Q: What does PET-OMat-S (machine-learned potential) give for KSmSe2 (R-3m)?
A: The volume is 30.8 Å3/atom.

Q: What does DFT-r2SCAN give for Ag2HgGeTe4 (I-42m)?
A: The volume is 32.3 Å3/atom.

Task: estimate the DFT-PBEsol result for BeZn3Te4 (P-43m) ((111)-plane biaxial strain: +1.5%).
Answer: volume 27.0 Å3/atom

Task: estimate the DFT-r2SCAN result for SrCa5P3At3 (Cm) (P = 1.5 GPa).
Answer: volume 30.5 Å3/atom

In experiments on ZnS (P63mc) at ambient pressure, the volume is 19.81 Å³/atom (diffraction).
Task: estimate the DFT-PBEsol result for hexagonal zinc sulfide (P = 2 GPa).
Answer: volume 18.8 Å3/atom

Q: What does r2SCAN-L give for Zn2CdHgS3Se (Amm2)?
A: The volume is 23.5 Å3/atom.

Q: What does DFT-PBEsol give for Ti6Fe4ZnIn (I4/mmm)?
A: The volume is 13.9 Å3/atom.

Task: estimate the PET-MAD-S 1.6+D3(BJ) (machine-learned potential) result for Bi2STeCl2 (P3m1) (+2% strain applied along the [0001] axis).
Answer: volume 30.7 Å3/atom

Task: estimate the DFT-PBEsol result for In4NP2Bi (P3m1).
Answer: volume 25.2 Å3/atom

Task: estimate the DFT-PBEsol result for silver metaborate (I-42d).
Answer: volume 9.1 Å3/atom

Q: What does revTPSS give for GeSi2 (Imma) (+0.5% uniaxial strain along [010])?
A: The volume is 21.1 Å3/atom.

Q: What does MS1 give for Cd4SnS5 (I4/mmm)?
A: The volume is 21.4 Å3/atom.

Experiment gives ScCuO2 (P63/mmc) a volume of 12.79 Å³/atom (250 K, diffraction).
Q: What does DFT-PBEsol give for 2H-ScCuO2 (P63/mmc)?
A: The volume is 12.5 Å3/atom.

Task: estimate the SCAN result for Sc2HfIr2 (P-3m1).
Answer: volume 19.2 Å3/atom

Task: estimate the DFT-PBEsol result for LiYTe2 (P4/mmm).
Answer: volume 27.5 Å3/atom

Q: What does PET-OMat-S (machine-learned potential) give for Na2InGaH4 (Amm2) (+2.4% strain applied along the [001] axis)?
A: The volume is 17.1 Å3/atom.

Task: estimate the SOGGA result for In3GaAs2P2 (Pmm2).
Answer: volume 25.0 Å3/atom

Q: What does MACE-MPA-0 (machine-learned potential) give for ZrTaMo3 (Fmm2)?
A: The volume is 17.4 Å3/atom.

Task: estimate the DFT-r2SCAN result for In3GaTe6 (R3).
Answer: volume 31.5 Å3/atom

Q: What does DFT-HSE06 give for Pb2Sn2SeTe3 (R3m) ((0001)-plane biaxial strain: +1%)?
A: The volume is 32.3 Å3/atom.

Task: estimate the BEEF-vdW result for Y4Zr (I4/m).
Answer: volume 29.9 Å3/atom

Q: What does DFT-PBEsol give for Ti3Pt3Ge2Pb (I-4m2)?
A: The volume is 18.3 Å3/atom.

Q: What does r2SCAN+rVV10+SOC give for CdMg3S4 (R-3m)?
A: The volume is 18.1 Å3/atom.

Q: What does DFT-HSE06 give for CsRbCd2P2 (P4mm) ((001)-plane biaxial strain: +0.8%)?
A: The volume is 29.5 Å3/atom.

Q: What does DFT (LDA) give for CsKAgF5 (Pmmm)?
A: The volume is 17.9 Å3/atom.

Task: estimate the DFT-PBEsol result for CuGaSiO4 (Imma).
Answer: volume 9.7 Å3/atom

Q: What does PET-OMat-S (machine-learned potential) give for Nb2RhSi2 (P4/mbm)?
A: The volume is 15.2 Å3/atom.

Q: What does PET-OMat-S (machine-learned potential) give for ZrCu2Si2 (I4/mmm)?
A: The volume is 14.5 Å3/atom.

In experiments on ZnSnAs2 (I-42d), the volume is 25.04 Å³/atom (diffraction).
Task: estimate the HISS result for chalcopyrite zinc tin arsenide.
Answer: volume 25.0 Å3/atom

Q: What does WC give for TiAl5 (Amm2)?
A: The volume is 16.1 Å3/atom.

Q: What does WC give for ordered Mg0.5Hg0.5S (P-4m2) (-3% strain applied along the [100] axis)?
A: The volume is 23.8 Å3/atom.

Task: estimate the PET-OMAD-S+D3(BJ) (machine-learned potential) result for InGa4PAs4 (R3m) ((0001)-plane biaxial strain: +1.5%).
Answer: volume 23.0 Å3/atom